First-principles data

1. AlTi3 (space group Pm-3n, #223): SG4 formation energy from the elements -0.23 eV/atom; vs experiment: AlTi3 (P63/mmc): formation enthalpy = -100 kJ/mol
2. SnCu6O8 (space group Fm-3m, #225): MACE-MPA-0 (machine-learned potential) formation energy from the elements -0.93 eV/atom
3. InRh6Ir (space group P4/mmm, #123): HSE06 formation energy from the elements -0.17 eV/atom
4. Sc3LaAs4Se4 (space group Pm, #6): HSE06 formation energy from the elements -1.44 eV/atom
5. Ni2LaC4 (space group I41/amd, #141): vdW-DF (remark: doubtful: it includes the strain energy of another functional's geometry) formation energy from the elements 0.63 eV/atom
6. ordered MnRu2Si0.5Ge0.5 (space group P4/mmm, #123): HSE06 formation energy from the elements -0.48 eV/atom
7. Hf6Si2BC (space group C2/m, #12): PET-OMat-S (machine-learned potential) formation energy from the elements -0.72 eV/atom
8. HfZrW2C4 (space group P2/m): PET-OMAD-S (machine-learned potential) formation energy from the elements -0.50 eV/atom
9. Mo2TaSe2Te4 (space group P3m1): SCAN+rVV10 (remark: doubtful: it includes the strain energy of another functional's geometry) formation energy from the elements -0.44 eV/atom
10. In4PdSc5 (space group P4/mmm, #123): PET-OMAD-S (machine-learned potential) formation energy from the elements -0.58 eV/atom
11. Pt3Sc2Ca (space group P4/mmm, #123): RPA@r2SCAN formation energy from the elements -1.14 eV/atom
12. TlCu6Pt (space group P-6m2, #187): WC (remark: doubtful: it includes the strain energy of another functional's geometry) formation energy from the elements 0.08 eV/atom
13. Pb4GeS5 (space group I4, #79): r2SCAN formation energy from the elements -0.56 eV/atom
14. ordered Ge0.375Si0.625C (space group P3m1, #156): OFR2 (remark: doubtful: it includes the strain energy of another functional's geometry) formation energy from the elements 0.49 eV/atom
15. ordered Hf0.5Zr0.5SnAs (space group P4mm, #99): HSE06 (remark: doubtful: it includes the strain energy of another functional's geometry) formation energy from the elements -0.57 eV/atom
16. HfAlGe (space group Cmcm): rMS-RPBEl formation energy from the elements -0.48 eV/atom
17. RhIrMoTa (space group Pmmm, #47): HSE06 formation energy from the elements -0.51 eV/atom
18. GaAlS3 (space group Cmc21): SCAN (remark: doubtful: it includes the strain energy of another functional's geometry) formation energy from the elements -1.03 eV/atom
19. ZrGe5P8 (space group I-4): PBEsol formation energy from the elements 0.00 eV/atom
20. SrPd4O8 (space group R-3m): r2SCAN (remark: doubtful: the cells may be in different spin or electronic states, so their differences needn't come from the stated change) formation energy from the elements -0.88 eV/atom
21. SnAg4Mn (space group R3m, #160): PBEsol formation energy from the elements 0.24 eV/atom
22. TaBiO4 (space group P2/c, #13): r2SCAN+rVV10 (remark: doubtful: it includes the strain energy of another functional's geometry) formation energy from the elements -2.48 eV/atom
23. Al4N3P (space group Cm, #8): vdW-DF2 (remark: doubtful: it includes the strain energy of another functional's geometry) formation energy from the elements -1.28 eV/atom
24. ZrCa2O4 (space group I4/mmm, #139): vdW-DF formation energy from the elements -3.46 eV/atom
25. ordered PbSe0.5S0.5 (space group P4/mmm, #123): r2SCAN formation energy from the elements -0.68 eV/atom
26. Li3SbO4 (space group I4/mmm, #139): LAK (remark: doubtful: it includes the strain energy of another functional's geometry) formation energy from the elements -2.05 eV/atom
27. RePt2SSe5 (space group P3m1): BEEF-vdW (remark: doubtful: it relaxed to a cell whose proportions differ from the given one's by over 8%) formation energy from the elements -0.19 eV/atom
28. SnCd2MgS4 (space group Imm2, #44): r2SCAN+rVV10 formation energy from the elements -0.59 eV/atom
29. CuRuCa2O6 (space group R3, #146): r2SCAN (remark: doubtful: it includes the strain energy of another functional's geometry) formation energy from the elements -1.93 eV/atom
30. MoTaN2 (space group Pmm2, #25), ordering with Pmm2 symmetry, 17% of pairs unlike: PET-OMAD-S (machine-learned potential) formation energy from the elements -0.95 eV/atom
31. ordered Sn0.5Ge0.125Si0.375 (space group Cm, #8): HSE06 (remark: doubtful: it includes the strain energy of another functional's geometry) formation energy from the elements 0.14 eV/atom
32. HfZrTiPtS8 (space group P2/m): LDA (remark: doubtful: it includes the strain energy of another functional's geometry) formation energy from the elements -1.28 eV/atom